First-principles data

We ran PBEsol on Al2B2BaO7 (R32, no. 155) (-1.5% biaxial strain parallel to (0001)) and found that its mean atomic volume is 14.7 A^3/atom.
We ran PBE on Au5Pd3Sn8 (P-3m1) and found that its mean atomic volume is 22.9 A^3/atom.
When Cd3SSe2 (Immm, no. 71) is calculated with PBEsol, the mean atomic volume is 21.5 A^3/atom.
We ran PET-MAD-S 1.6 (machine-learned potential) on ordered Sn0.5Ge0.5 (I-4m2, no. 119) (ε_[110] = -1%, uniaxial) and found that its mean atomic volume is 23.3 A^3/atom.
We ran PBEsol on GdCo2 (F-43m) and found that its mean atomic volume is 14.4 A^3/atom.
When FeLuNiO4 (R3m, no. 160) (+2.4% biaxial strain parallel to (0001)) is calculated with PBE, the mean atomic volume is 12.1 A^3/atom.
We ran MACE-MPA-0 (machine-learned potential) on Ba2H3NO6 (P-62m, no. 189) and found that its mean atomic volume is 13.8 A^3/atom. Measurements on Ba2H3NO6 (P-62m) find a volume of 13.09 Å³/atom (150 K, diffraction).
When ordered Ge0.4Si0.6 (C2/m, no. 12) is calculated with Tersoff (force field), the mean atomic volume is 21.0 A^3/atom.
We ran PET-OMat-S (machine-learned potential) on Mg3Ga2N4 (C2/c) and found that its mean atomic volume is 11.7 A^3/atom.
When BaFe2S4 (I4/m, no. 87) (ε_[001] = -0.5%, uniaxial) is calculated with PBE, the mean atomic volume is 20.9 A^3/atom.
We ran r2SCAN on PbSe2Zn (R-3m, no. 166) and found that its mean atomic volume is 23.7 A^3/atom.
When SnO2 (Fd-3m) is calculated with PBEsol, the mean atomic volume is 28.8 A^3/atom. Experimentally, SnO2 (P42/mnm) has a volume of 11.92 Å³/atom (diffraction).
When Hf2N5Nb3 (R-3m, no. 166) is calculated with r2SCAN, the mean atomic volume is 11.1 A^3/atom.
When C2CrHf3N2 (P4mm, no. 99) (-0.5% biaxial strain parallel to (001)) is calculated with PET-OMat-S (machine-learned potential), the mean atomic volume is 11.5 A^3/atom.
When NdO6PbTaZn (F-43m, no. 216) is calculated with PBE, the mean atomic volume is 13.1 A^3/atom.
We ran vdW-DF-C09 on zinc-blende gallium arsenide (F-43m, no. 216) and found that its mean atomic volume is 23.5 A^3/atom. Experimentally, it has a volume of 22.59 Å³/atom (diffraction).